Cu2SnS3 (Cc), +0.5% uniaxial strain along [001] | MACE-MPA-0+D3(BJ) (machine-learned potential) | strain energy per atom: 0.087 meV atom⁻¹ | uniaxial tensile stress (negative in compression): 0.289 GPa
Ti4PtCu (P4/mmm, no. 123) | PBEsol | C33: 169.5 GPa | C44: 98.26 GPa | Poisson's ratio νH in the Hill approximation: 0.324 | polycrystalline longitudinal sound velocity: 5.345 km/s | shear sound speed (polycrystalline): 2.726 km/s | θD^el: 366.6 K
Li2VI3F (Immm, no. 71) | r2SCAN | lowest ω_opt(Γ) (< 0 if imaginary): -170.6 cm⁻¹
Ca3SnTe4 (I-42m, no. 121) | HSE06 | calculated E_gap: 1.7 eV
W5Mo3 (P-4m2) | HISS (remark: doubtful) | density of states N(E) averaged over approximately EF ± 0.2 eV: 0.211 states/eV per atom
MgCu5 (Cmmm, no. 65), in the MgNi5 lattice | r2SCAN | density of states N(E) averaged over approximately EF ± 0.2 eV: 0.283 states/eV per atom
CuGa3As2Te2 (P-4m2, no. 115), biaxial ε∥ = +1%, (110) plane | evGW0@r2SCAN | calculated E_gap: 0.6 eV
Bi3SbO2S4 (Cm, no. 8) | MACE-MPA-0+D3(BJ) (machine-learned potential) | average volume per atom: 22 Å^3/atom
CdHg2ZnTe4 (P-4m2, no. 115), biaxial ε∥ = +2%, (110) plane | PBEsol (remark: without LO-TO splitting) | maximum zone-center phonon frequency (no LO-TO splitting): 171 cm⁻¹
Na3PO4 (tribasic sodium phosphate) (I-42m, no. 121) | LDA | average volume per atom: 13 Å^3/atom
Ga4AlPAs4 (R3m, no. 160) | HSE06 (remark: without LO-TO splitting) | maximum zone-center phonon frequency (no LO-TO splitting): 440 cm⁻¹
Zn3Be3Se5Te (P3m1, no. 156) | PBEsol | bulk modulus B0: 68 GPa
LaSc3O6 (R-3), on the lattice of YSc3O6 | HSE06 | calculated Eg (direct): 5.877 eV
SnGeS3 (R-3, no. 148) | rVV10 | calculated E_gap: 0.2 eV [expt.: SnGeS3 (monoclinic): band gap 2.23 eV]
Li2AgBiBr6 (R3, no. 146) | PBEsol | average volume per atom: 26 Å^3/atom
ZnNi2Ga (P4/mmm) | WC | calculated E_gap: 0.0 eV
Na2Te (P4/nmm) | HSE06 | average volume per atom: 30 Å^3/atom [expt.: Na2Te (Fm-3m): volume 32.42 Å³/atom (diffraction)]
CsI2 (C2/m, no. 12), biaxial ε∥ = +1%, (100) plane | PBEsol | strain energy per atom: 0.425 meV atom⁻¹ | ⟨σ∥⟩ (tension positive): 0.127 GPa
NiAgTe (P4/nmm, no. 129) | LDA (remark: doubtful: it includes the strain energy of another functional's geometry) | enthalpy of formation: 0.1 eV/atom
ordered Sn0.25Ge0.75 (R3m, no. 160), biaxial ε∥ = +1.5%, (0001) plane | revTPSS | average volume per atom: 25 Å^3/atom
AuGaSe2 (P42/m) | PBEsol | lowest ω_opt(Γ) (< 0 if imaginary): 41.76 cm⁻¹ | average ε∞: 5.855 | isotropically averaged linear thermal expansion coefficient (TEC) at 300 K: -3.896 10⁻⁶/K | CTE perpendicular to c at 300 K: -6.526 10⁻⁶/K | CTE ∥ c at 300 K: 1.364 10⁻⁶/K | Grüneisen coefficient at a temperature of 300 K: -0.064
Ca4TaSbN6 (C2, no. 5) | PBEsol | polycrystalline longitudinal sound velocity: 5.984 km/s | shear sound speed (polycrystalline): 3.056 km/s | θD^el: 409.1 K
Li4AgCl5 (R3m), -1% uniaxial strain along [1-100] | HSE12s | calculated E_gap: 4.4 eV
BeCdGe2As4 (I-4) | HSE06 | average volume per atom: 22 Å^3/atom
Cd5HgZn2Se8 (P3m1, no. 156) | AM05 | calculated Eg (direct): 0.209 eV
InTiAl2Sb4 (I-4) | r2SCAN | magnetic moment per atom: 0.1 μ_B/atom
NaIn2I2Cl (C2/c) | r2SCANh (remark: doubtful: it includes the strain energy of another functional's geometry) | energy relative to the composition-weighted average of NaIn2I3 and NaIn2Cl3 in their Immm forms: -17.40 meV atom⁻¹
Cr2CuRuNi2Ga2 (C222, no. 21) | LDA+SOC (remark: not the ground state) | calculated E_gap: 0.0 eV
FePdPt2 (P4/mmm, no. 123), -1.5% strain applied along the [110] axis | PBEsol | density of states N(E) averaged over approximately EF ± 0.2 eV: 1.075 states/eV per atom | largest on-site spin moment: 3.244 μB | strain energy per atom: 3.115 meV atom⁻¹ | uniaxial tensile stress (negative in compression): -4.837 GPa
PbCdSTe (P3m1, no. 156) | PBEsol | average volume per atom: 33 Å^3/atom
CsKSe (R-3m, no. 166) | LDA | average volume per atom: 40 Å^3/atom
PbS2 (lead(IV) sulfide) (I4/mcm, no. 140), under uniaxial strain of +3.6% in the [100] direction, other dimensions fixed | r2SCAN+SOC | strain energy per atom: 6.945 meV atom⁻¹ | uniaxial tensile stress (negative in compression): 2.478 GPa